Computed values

MS1 run on PbGe2Si5 [P3m1] finished: formation energy = 0.18 eV per atom
DFT-LDA run on chalcopyrite MgSiP2 [I-42d] finished: volume = 20.3 Å³ per atom; vs measured: volume = 20.65 Å³/atom (diffraction)
rVV10 run on Zr2S3Te [P3m1] finished: lowest optical phonon at the zone centre (negative if imaginary) = 20.64 cm⁻¹
ωB97X run on Mg2KCsAs2 [P4mm], in the unit cell of CsKMg2P2 finished: theoretical band gap = 5.96 eV
DFT (PBEsol) run on Al4Cu [R-3m] finished: elastic constant C33 = 165.9 GPa, elastic constant C44 = 38.72 GPa, Poisson's ratio (Hill average) = 0.328, longitudinal speed of sound in a polycrystal = 6.163 km/s, transverse speed of sound in a polycrystal = 3.122 km/s, elastic Debye temperature = 421.9 K
r2SCAN+D3(BJ) run on NbPtSe4 [P2/m] finished: formation energy = -0.56 eV per atom
rVV10 run on InGaSe2 [R3m] finished: volume = 28.1 Å³ per atom
HSE06 hybrid DFT run on AlHg2CuS4 [I-42m] (remark: without LO-TO splitting) finished: highest zone-center phonon = 418 cm⁻¹
HSE06 hybrid DFT run on ScHfS [P4/nmm] finished: formation energy = -1.27 eV per atom
r2SCAN+SOC run on RuGe [R-3m] finished: density of states within about 0.2 eV of the Fermi level = 1.186 states/eV per atom, mean Fermi velocity = 2.808 10⁵ m/s
PET-MAD-S 1.6 (machine-learned potential) run on Cd2BaF6 [Immm] finished: bulk modulus = 85 GPa
vdW-DF3-opt1 run on Ba2SSe [R3m] finished: theoretical band gap = 2.03 eV
r2SCAN meta-GGA run on MgPtRhHf [I-4m2] finished: resistivity from phonons at 300 K (in the basal plane) = 27.89 μΩ cm, resistivity from phonons at 300 K (along c) = 4.248 μΩ cm, electron-phonon coupling constant λ = 0.188, electrons' mean free path at 300 K = 15.60 nm
PET-OMat-S (machine-learned potential) run on LiNaRbP [R3m] finished: lowest optical phonon at the zone centre (negative if imaginary) = 66.67 cm⁻¹
WC run on K3Ta2BiO9 [P-3m1] finished: shear modulus (Hill average) = 110.2 GPa, Young's modulus (Hill average) = 270.0 GPa, elastic constant C11 = 302.7 GPa, elastic constant C12 = 80.98 GPa, elastic constant C13 = 106.9 GPa
HSE06 hybrid DFT run on Be2Mg2Se3Te [R3m], +2% uniaxial strain along [1-100] finished: theoretical smallest direct gap = 1.953 eV